{"formula": "intermetallic Ti₁₂Al₃Sn", "sg": "Pmmm, #47", "xc": "DFT-r2SCAN", "enthalpy of formation [eV atom⁻¹]": -0.3}
{"formula": "Rh1 S1 Sb1", "sg": "Pmn2₁, #31", "xc": "DFT-r2SCAN", "calculated VBM–CBM gap [eV]": 0.1}
{"formula": "YTiO₃ (yttrium titanium oxide)", "sg": "Cc, #9", "experimental value": "YTiO3 (Pnma): band gap = 0.6 eV (single crystal, 4 K, absorption onset)", "xc": "r2SCAN+U", "calculated VBM–CBM gap [eV]": 0.9}
{"formula": "Y5Si2Bi", "sg": "I4/mcm", "xc": "DFT-r2SCAN", "number of interstitial electrons per formula unit": 0.27}